DFT results

## Ti2NbN3 in I4/mmm, (001) surface, 19.4 Å film
revPBE results
remark: doubtful: it includes the strain energy of another functional's geometry
surface energy: 1.09 J/m²

## stishovite (SiO2) in P42/mnm, (110) surface, 14.8 Å film
SCAN results
calculated smallest direct gap: 4.648 eV
lab value: bulk SiO2 (P42/mnm): optical gap 8.75 eV (single crystal, 290 K, optical absorption threshold)

## tetragonal Sr₂TiSnO₆ in I4/m, (100) surface plane, 5.6 Å film
DFT (PBE) results
ionization energy: 5.50 eV

## Cd3Hg3S3TeSe2 in P31m
DFT (PBE) results
highest zone-centre vibration of the computed cell: 244.1 cm⁻¹
energy of mixing from CdHgSSe and CdHgSTe in the P3m1 structure: -0.510 meV/atom

## cubic gold in Fm3̄m, neutral interstitial hydrogen, 27-atom cell
DFT (PBE) results
remark: doubtful
density of states within about 0.4 eV of the Fermi level: 0.298 states/eV per atom

## zinc-blende gallium monophosphide, (110) surface plane, 13.5 Å film
PBEsol+D3(BJ) results
electron affinity: 4.47 eV
lab value: electron affinity 3.74 eV ((110) face, photoemission ionisation energy less the band gap)

## 2H-copper(I) gallium oxide, neutral missing gallium atom, 32-atom cell, from the pure elements
AM05 results
remark: doubtful: it includes the strain energy of another functional's geometry
formation energy: 6.89 eV

## monoclinic AgCu₇O₄ in P2/m, chlorine-for-oxygen substitution (4-fold site), 1 in 8
DFT (PBE) results
calculated widest gap near the Fermi level: 0.385 eV
calculated gap between filled and empty levels: 0.000 eV

## tetragonal MnAuZn₂ in P4/mmm, (110) surface plane, 3.9 Å film
DFT-LDA results
work function: 4.57 eV

## trigonal palladium monoselenide in P3̄m1
DFT (PBE) results
density of states within about 0.4 eV of the Fermi level: 0.535 states/eV per atom

## LaNbO4 in I41/a, (001) surface, 11.7 Å film
DFT (PBE) results
surface energy: 0.62 J/m²

## rhombohedral Na₃SbSe₃S in R3m
DFT (PBE) results
formation energy: -0.74 eV per atom

## ζ-Nb₄C₃, nitrogen-for-carbon substitution (site 2 of 2), 1 in 12
rev-vdW-DF2 results
density of states within about 0.4 eV of the Fermi level: 0.336 states/eV per atom

## orthorhombic Co₂CSe in Pmn2₁, (100) surface plane, 7.0 Å film
DFT (PBE) results
work function: 5.14 eV

## rhombohedral RbBe₂BO₃F₂ in R32, neutral missing boron atom, 36-atom cell
r²SCAN+D3(BJ) results
net spin moment of the cell: 3 μB
largest spin moment on one atom: 0.698 μB

## WMoO₄, ruthenium-for-molybdenum substitution in a sheet, 1 in 6
DFT (PBEsol) results
lattice constant a: 2.804 Å
lattice constant b: 4.897 Å
height between the outermost atoms: 2.490 Å
mean distance from the doped site to its 6 nearest neighbours: 2.175 Å
change in area per atom: 0.911 %

## monoclinic GaNbSi₂ in P2₁, (001) surface plane, 15.0 Å film
DFT (PBEsol) results
mean distance to the nearest neighbour: 2.544 Å
distance between the film's outermost nuclei: 13.64 Å
shortest distance between two atoms: 2.518 Å

## tetragonal NiRu in P4/mmm, (110) surface plane, 10.9 Å film
DFT (PBEsol) results
density of states within about 0.2 eV of the Fermi level: 1.560 states/eV per atom

## monoclinic aluminum orthotantalate in C2/m, (100) surface plane, 11.6 Å film
DFT (PBEsol) results
ionization energy: 7.68 eV

## OsRuAl4 in C2/m, (110) surface, 8.8 Å film
PET-OMAD-S (machine-learned potential) results
surface energy: 2.36 J/m²

## trigonal Sn₃SSe₅ in P31m
r²SCAN+D3(BJ) results
calculated smallest direct gap: 1.326 eV
lab value: Sn3SSe5 (alloy, P-3m1): optical gap 1.41 eV (300 K, piezoreflectance)

## orthorhombic VWSi₄ in Cmmm, (100) surface plane, 11.2 Å film
DFT (PBEsol) results
calculated band gap: 0.00 eV

## orthorhombic Ta₂NbRu₉ in Cmmm
DFT (PBEsol) results
formation energy: -0.16 eV per atom

## tetragonal TiZrCN in P4/mmm, neutral missing nitrogen atom, 32-atom cell, from the pure elements
DFT (PBEsol) results
formation energy: 2.62 eV